DFT results

Q: What does HISS give for monoclinic B₅As₃Sb₂(100) (space group C2) (15.7 Å film)?
A: The computed smallest direct gap is 1.058 eV.

Task: estimate the HSE06 result for monoclinic BeZnS₂(010) (space group Cm) (7.2 Å film).
Answer: computed smallest direct gap 4.501 eV

Q: What does HSE12s give for tetragonal Na₂CrO₄ (space group I4̄2m)?
A: The computed smallest direct gap is 4.919 eV.

Task: estimate the HSE06 result for monoclinic TiGeN₂O(010) (space group Cc) (9.0 Å film).
Answer: computed smallest direct gap 3.134 eV

Q: What does HISS+SOC give for Pb4SnS5 (space group I4/m)?
A: The computed smallest direct gap is 0.248 eV.

Q: What does r2SCAN+D4 give for the (11-20) surface of Ga3AlPAs3 (space group P3m1) (7.9 Å film)?
A: The computed smallest direct gap is 2.063 eV.

Task: estimate the HSE06 result for monoclinic Li₂TeS₃(001) (space group P2₁/c) (7.7 Å film).
Answer: computed smallest direct gap 1.856 eV
In experiments on bulk Li2TeS3 (P21/c), the optical gap is 1.95 eV (at an unstated temperature, from the optical absorption spectrum).

Task: estimate the LDA result for a freestanding sheet of monoclinic ZrTeS₄ (space group P2/m) (2 layers).
Answer: computed smallest direct gap 1.104 eV

Task: estimate the HLE17 result for rhombohedral InSnBr₃(0001) (space group R3̄) (14.2 Å film).
Answer: computed smallest direct gap 3.062 eV

Q: What does HSE06 give for monoclinic SnGeS₂Se₂ (space group P2₁/m)?
A: The computed smallest direct gap is 1.113 eV and the hole mass (harmonic mean over directions) is 0.558 m_e.

Q: What does r2SCAN give for the (100) surface of Cd2Zn3SSe4 (space group C2) (13.7 Å film)?
A: The computed smallest direct gap is 1.291 eV.

Q: What does BEEF-vdW give for the (010) surface of Li2NbO3 (space group C2/m) (13.2 Å film)?
A: The computed smallest direct gap is 1.068 eV.